Calculated properties

Task: estimate the DFT (PBEsol) result for Ti3CN2 in C2/m (-1% biaxial strain in the (001) plane).
Answer: lattice constant a 15.40 angstrom, unit cell dimension b 2.966 angstrom, cell parameter along the c axis 5.207 angstrom, density 5.428 g/cm^3, average nearest-neighbor distance ⟨d_NN⟩ 2.098 angstrom and shortest center-to-vertex distance in the C coordination polyhedron 2.092 angstrom

Task: estimate the PET-OMAD-S (machine-learned potential) result for NiWMo2 in Cmm2 (+1.6% strain applied along the [100] axis).
Answer: atomic volume 14.3 Å3/atom

Q: What does DFT (PBEsol) give for Ba2MnCdO4 in P4/mmm ((001) in-plane biaxial strain of -2.4%)?
A: The net magnetic moment μ is 0.00 μB per atom.

Measurements on unstrained BiOBr (P4/nmm) find a smallest direct gap of 3.0 eV (293 K, optical absorption).
Q: What does HSEsol give for BiOBr in Pnma ((001) in-plane biaxial strain of +1.5%)?
A: The theoretical minimum vertical band gap is 3.779 eV.

Task: estimate the PET-MAD-S 1.6 (machine-learned potential) result for BaAlSn in P-6m2 (constrained to the BaAlGe lattice).
Answer: Voigt–Reuss–Hill shear modulus 37.42 GPa, polycrystalline Young's modulus (Hill) 95.63 GPa, elastic stiffness c11 145.2 GPa, elastic stiffness c12 73.34 GPa, elastic stiffness c13 38.49 GPa and elastic stiffness c33 88.96 GPa

Q: What does MS2 give for WZrS4 in P2221?
A: The theoretical energy gap is 0.00 eV.

Task: estimate the r²SCAN+D4 result for Cd2SO in P4/mmm ((110) in-plane biaxial strain of +1%).
Answer: theoretical energy gap 0.54 eV

Task: estimate the DFT (PBE) result for CdHgSTe in Pmm2.
Answer: B_0 42 GPa

Q: What does DFT (PBEsol) give for Ti3W2Si3 in P63/mcm?
A: The density is 8.278 g/cm^3, the average nearest-neighbor distance ⟨d_NN⟩ is 2.534 angstrom, the lattice constant a is 7.357 angstrom, the cell parameter along the c axis is 5.096 angstrom and the mean bond length between the Ti site and its 15 nearest neighbours is 2.964 angstrom.

Q: What does RPBE give for Ni4TiSnO8 in F-43m (remark: not the ground state)?
A: The largest local spin magnetic moment μ_spin is 1.539 Bohr magnetons.

Q: What does LAK give for Pb3ZrTi2O9 in Cmmm (remark: doubtful: it includes the strain energy of another functional's geometry)?
A: The heat of formation is -2.70 eV/atom.

Task: estimate the DFT (PBEsol) result for Co2PBr in P-6m2 (-1.5% biaxial strain parallel to (0001), zero out-of-plane strain).
Answer: lowest zone-centre optic mode frequency (negative when imaginary) 57.96 cm-1

Experiment gives unstrained ZnGeN2 (Pna21) a highest zone-centre phonon of 785.9 cm⁻¹ (single crystal, polarized micro-Raman).
Q: What does PBE+D3(BJ) give for ZnGeN2 in R3m (on the lattice of ZnSiN2) (remark: without LO-TO splitting)?
A: The top zone-centre optical mode is 851 cm-1.

Q: What does DFT (PBE) give for Pt2BeGe in Fm-3m?
A: The density of electronic states g(E) within roughly 0.2 eV on either side of the Fermi level is 0.513 states/eV per atom and the Fermi-surface average of v_F is 6.211 10⁵ m/s.

Task: estimate the r²SCAN+rVV10 result for Ba2LaNbO6 in C2/m.
Answer: elastic-constant Debye temperature T_D 347.4 K

Experimentally, unstrained MnSe (P63mc) has a volume of 24.70 Å³/atom (diffraction).
Task: estimate the PBE+U result for NiAs-type MnSe ((0001) in-plane biaxial strain of +3%).
Answer: atomic volume 22.0 Å3/atom

Task: estimate the PBEsol+D3(BJ) result for cubic CdS in F-43m (remark: doubtful: it includes the strain energy of another functional's geometry).
Answer: relative energy vs. the wurtzite polymorph 1.34 meV atom⁻¹

Q: What does DFT (PBEsol) give for TiCrN2 in R-3m (at 6 GPa)?
A: The ΔV/V is -1.953 %.

Q: What does DFT (PBEsol) give for EuPtBi in P-6m2 (at 2 GPa)?
A: The atomic volume is 23.5 Å3/atom.

Q: What does AM05 give for Ni2AgCuAl2 in Amm2 ((001) in-plane biaxial strain of +2.4%)?
A: The theoretical energy gap is 0.00 eV.

Q: What does vdW-DF-C09 give for Au2Bi2PNCl2 in R3m (at 1.5 GPa)?
A: The density of electronic states g(E) within roughly 0.2 eV on either side of the Fermi level is 0.311 states/eV per atom.

Task: estimate the DFT (PBE) result for Sc4CrB3 in P63/mmc.
Answer: lattice constant a 3.268 angstrom and cell parameter along the c axis 28.94 angstrom

Experiment gives CdZnSe2 (alloy, F-43m) a band gap of 2.1 eV (experimental value quoted from Adachi's 2009 compilation).
Task: estimate the HSE06@PBE result for CdZnSe2 in P-4m2.
Answer: theoretical energy gap 1.74 eV

Q: What does HSE06@PBE give for SnHfS4 in P3m1 (constrained to the SnPtS4 lattice)?
A: The theoretical minimum vertical band gap is 2.343 eV.